Calculated properties

Within r2SCAN+D3(BJ), In2Ga2STe3 [P3m1] (-1.5% biaxial strain in the (0001) plane) is found to have a volume of 30 Å³/atom.
Br₂F₄GeRb₂ [I4/mmm, no. 139] was studied in TM, where its volume equals 24 Å³/atom.
Within PBEsol, Cl₄RbSTa [C2, no. 5] (+2% biaxial strain in the (010) plane) is found to have a volume of 28 Å³/atom.
Within HSE06+D3, N [P-1, no. 2] (at 2 GPa) is found to have a volume of 16 Å³/atom.
Nb₂WMoC₄ (niobium tungsten molybdenum carbide) [Cm, no. 8] was studied in r2SCAN+SOC, where its volume equals 11 Å³/atom.
Within r2SCAN+D4, Ba₆S₂Se₃Te [C2/m, no. 12] is found to have a volume of 36 Å³/atom.
Within r2SCAN, K₂O (potassium oxide) [P4₂/mnm, no. 136] is found to have a volume of 26 Å³/atom. Measurements on K2O (Fm-3m) find a volume of 22.22 Å³/atom (diffraction).
MgSn₂O₃ (magnesium tin oxide) [Pmm2, no. 25] was studied in PBEsol, where its volume equals 18 Å³/atom.
BaSrSc₂Te₆ (barium strontium scandium telluride) [Cm, no. 8] was studied in optB88-vdW, where its volume equals 38 Å³/atom.
Within MACE-MPA-0 (machine-learned potential), MgRb₂Se₄Si [I-42m, no. 121] is found to have a volume of 30 Å³/atom.
CaK₂P₄Rb₂Sr₃ [Fmm2, no. 42] was studied in MACE-MPA-0+D3(BJ) (machine-learned potential), where its volume equals 33 Å³/atom.
Within PBEsol, SrBiO₃ (strontium bismuth oxide) [R3, no. 146] is found to have a volume of 16 Å³/atom. When SrBiO3 (P21/c) is measured, the volume is 15.38 Å³/atom (diffraction).
β-Cu₂HgI₄ (-1.5% uniaxial strain along [001]) was studied in r2SCAN, where its volume equals 33 Å³/atom. Experiment gives unstrained Cu2HgI4 (I-42m) a volume of 32.45 Å³/atom (diffraction).
Ba₂PdCuP₂ (barium palladium copper phosphide) [Amm2, no. 38] was studied in r2SCAN, where its volume equals 24 Å³/atom.
Within PBEsol, Ga₅P₂Sb₃ [I-4m2, no. 119] is found to have a volume of 25 Å³/atom.
CdSnS2 [C2/m] (+2.4% biaxial strain in the (001) plane) was studied in CHGNet 0.3.0 (machine-learned potential), where its volume equals 23 Å³/atom.
Rh2CdHg3 [Cmmm] (+3% uniaxial strain along [010]) was studied in SOGGA11, where its volume equals 19 Å³/atom.
Within optPBE-vdW, SrSbPO6 [P312] is found to have a volume of 13 Å³/atom.
the Ti-Ir-Ag compound Ti₂IrAg [P4/mmm, no. 123] was studied in rMS-RPBEl, where its volume equals 16 Å³/atom.
the Zr-V-Au compound ZrV₅Au₂ [P-4m2, no. 115] was studied in r2SCAN, where its volume equals 15 Å³/atom.
Within PBEsol, Cs₂Na₃AgF₆ (cesium sodium silver fluoride) [C2, no. 5] is found to have a volume of 18 Å³/atom.
Within MACE-MPA-0+D3(BJ) (machine-learned potential), BaSr₂Cd₂O₅ (barium strontium cadmium oxide) [C2/m, no. 12] is found to have a volume of 16 Å³/atom.
Fe₂Ga₃Mn₃Ni₃Ru [Imm2, no. 44] was studied in PBEsol, where its volume equals 12 Å³/atom.
FeSi (iron silicide) [Pm-3m, no. 221] (-1% biaxial strain in the (111) plane) was studied in rev-vdW-DF2, where its volume equals 10 Å³/atom.